CuGaTe2 (space group R-3m) was studied in r2SCAN+D4, where its V/N equals 22 Å3/atom.

rhombohedral MoB2 (at p = 10 GPa) was studied in PET-MAD-S 1.6 (machine-learned potential), where its V/N equals 9 Å3/atom. Experiment gives MoB2 (P6/mmm) at ambient pressure a volume of 8.27 Å³/atom (diffraction).

Within GGA-PBEsol, Ti5Rh (space group P4/mmm) is found to have a V/N of 16 Å3/atom.

Within r2SCAN+rVV10, GaPOS3 (space group P1, #1) is found to have a V/N of 20 Å3/atom.

Within PET-OMat-S (machine-learned potential), Y4Hf3ZrAs4 (space group C2/m, #12) is found to have a V/N of 22 Å3/atom.

NaInSe2 (space group P-3m1, #164) (under biaxial strain of -2% in the (0001) plane) was studied in PET-OMat-S (machine-learned potential), where its V/N equals 24 Å3/atom. In the lab, unstrained NaInSe2 (R-3m) shows a volume of 23.79 Å³/atom (diffraction).

Within PET-OMat-S+D3(BJ) (machine-learned potential), Ca2Y2AgAuTe6 (space group Amm2, #38) is found to have a V/N of 28 Å3/atom.

Ta4MnCo (space group I422) was studied in HSE, where its V/N equals 16 Å3/atom.